Computed values

BCl in #137, at 0.5 GPa | DFT (LDA) | volume 18 Å³ per atom; vs expt.: BCl (P42/nmc) at ambient pressure: volume = 22.29 Å³/atom (diffraction)
LiAlC in #216 | PET-OMat-S (machine-learned potential) | formation energy -0.2 eV per atom
BeScAlSe$_4$ in #82 | DFT-r2SCAN (remark: doubtful) | hole mass (harmonic mean over directions) 3.298 m_e
NiAs-type MgSe in P63/mmc | r2SCAN+rVV10 | volume 20 Å³ per atom
Pd$_2$AgZn in #225, at 4 GPa | HISS | density of states within about 0.2 eV of the Fermi level 0.119 states/eV per atom
SrAl$_2$HfO$_6$ in #146 | HISS | calculated smallest direct gap 7.423 eV | shear modulus (Hill average) 106.3 GPa | Young's modulus (Hill average) 266.3 GPa | elastic constant C11 391.8 GPa | elastic constant C12 148.3 GPa | elastic constant C13 72.49 GPa
Mg$_2$Zn$_3$S$_4$Te in #160, +1.5% equibiaxial strain in (0001) | r2SCAN+rVV10+SOC | energy relative to the unstrained cell 3.737 meV/atom | mean in-plane stress, positive in tension 1.743 GPa
BaAl$_2$S$_4$ (barium thioaluminate) in #97 | DFT-PBEsol (remark: doubtful) | hole mass (harmonic mean over directions) 1.755 m_e
BaCaNb$_2$B$_8$ in #71 | PET-MAD-S 1.6 (machine-learned potential) | shear modulus (Hill average) 150.4 GPa | Young's modulus (Hill average) 345.9 GPa | highest zone-centre vibration of the computed cell 785.3 cm⁻¹ | energy of mixing from CaNbB4 and BaNbB4 in the P6/mmm structure 58.87 meV/atom | Poisson's ratio (Hill average) 0.150 | longitudinal speed of sound in a polycrystal 8.100 km/s
BaCuSn3 in I4mm | DFT-PBEsol | elastic constant C33 90.39 GPa | elastic constant C44 31.78 GPa | Poisson's ratio (Hill average) 0.300 | longitudinal speed of sound in a polycrystal 3.550 km/s | transverse speed of sound in a polycrystal 1.897 km/s | elastic Debye temperature 213.1 K
TaPt in Pmma, -2% uniaxial strain along [001] | MACE-MPA-0 (machine-learned potential) (remark: without LO-TO splitting) | highest zone-center phonon 154 cm⁻¹
HfTiN in P4/nmm | DFT-PBEsol | volume 13 Å³ per atom
Hf$_2$VTiN$_4$ in #25 | DFT-r2SCAN | volume 11 Å³ per atom
Mg$_2$SnSiAs$_4$ in #82 | BEEF-vdW | hole mass (harmonic mean over directions) 0.222 m_e | shear modulus (Hill average) 25.48 GPa | Young's modulus (Hill average) 65.48 GPa | elastic constant C11 76.38 GPa | elastic constant C12 37.68 GPa
Mo$_6$IrPt in #200 | DFT-r2SCAN | density of states within about 0.4 eV of the Fermi level 1.066 states/eV per atom | shear modulus (Hill average) 95.76 GPa | Young's modulus (Hill average) 258.9 GPa | highest zone-centre vibration of the computed cell 254.7 cm⁻¹ | energy of mixing from Mo3Ir and Mo3Pt in the Pm-3n structure 9.598 meV/atom | Poisson's ratio (Hill average) 0.352
LaYFe2Ge2Si4 in Amm2 | DFT-r2SCAN | lowest optical phonon at the zone centre (negative if imaginary) 95.05 cm⁻¹
CsLi$_2$P in #59 | DFT-PBEsol | lowest optical phonon at the zone centre (negative if imaginary) 33.75 cm⁻¹
ordered MgS$_{0.5}$Se$_{0.5}$ in #156 | HSE06+BSE | refractive index at 589 nm with excitons 2.355
LiHfRhGe in #216 | DFT-PBEsol | lowest optical phonon at the zone centre (negative if imaginary) 172.0 cm⁻¹ | mean electronic relative permittivity 17.14 | long-wavelength refractive index (mean over directions) 4.140 | birefringence (extraordinary less ordinary index) 0.000
Na$_4$AuIBrCl in #10 | DD-r2SCANH | calculated band gap 4.0 eV
Ag$_3$SF in #146 | PBEsol+D3 | hole mass (harmonic mean over directions) 0.950 m_e | shear modulus (Hill average) 10.32 GPa | Young's modulus (Hill average) 29.48 GPa | elastic constant C11 87.05 GPa | elastic constant C12 58.11 GPa
MgZn$_5$O$_6$ in #156 | PET-OMat-S (machine-learned potential) | mean lattice thermal conductivity at 300 K 28.00 W/(m K) | lattice thermal conductivity across the c axis at 300 K 29.80 W/(m K) | lattice thermal conductivity along the c axis at 300 K 24.39 W/(m K) | mean lattice thermal conductivity at 300 K with a single isotope of each element 30.26 W/(m K)
Hf2TiC3 in I4/mmm, on the lattice of Ta2TiC3 | vdW-DF2 | density of states within about 0.2 eV of the Fermi level 0.133 states/eV per atom
NbAu5 in Cmmm, -0.8% uniaxial strain along [001] | DFT-r2SCAN (remark: without LO-TO splitting) | highest zone-center phonon 165 cm⁻¹
AgGaSnO$_4$ in #82 | DFT-PBEsol | shear modulus (Hill average) 13.65 GPa | Young's modulus (Hill average) 37.92 GPa | elastic constant C11 68.06 GPa | elastic constant C12 53.24 GPa | elastic constant C13 51.41 GPa
BaPtAu$_4$ in #65 | DFT-r2SCAN | formation energy -0.5 eV per atom
Nb3MoCN2 in Immm, orthorhombic | vdW-DF2 | calculated band gap 0.0 eV
SrTi$_2$Pt$_2$ in #139, at the lattice parameters of SrZr$_2$Pt$_2$ | DFT-PBEsol | density of states within about 0.2 eV of the Fermi level 0.762 states/eV per atom | Drude plasma energy (mean over directions) 3.144 eV | Drude plasma energy (in the basal plane) 3.470 eV | Drude plasma energy (along c) 2.359 eV | resistivity times mean free path, ρλ (mean over directions) 18.12 10⁻¹⁶ Ω m² | resistivity times mean free path, ρλ (in the basal plane) 15.34 10⁻¹⁶ Ω m²
NaLuAs$_2$O$_7$ in #5, at the lattice parameters of NaScAs$_2$O$_7$ | DFT-r2SCAN | static dielectric constant 10
Sc2HfN2 in R-3m | rVV10 (remark: without LO-TO splitting) | highest zone-center phonon 487 cm⁻¹
IrPt$_4$ in #87, +1% axial strain in the [110] direction | MACE-MPA-0 (machine-learned potential) | energy relative to the unstrained cell 0.868 meV/atom | uniaxial stress, positive in tension 1.774 GPa
LuMoO$_4$Cl in #2, +2% equibiaxial strain in (001) | DFT-HSE06 | calculated band gap 3.9 eV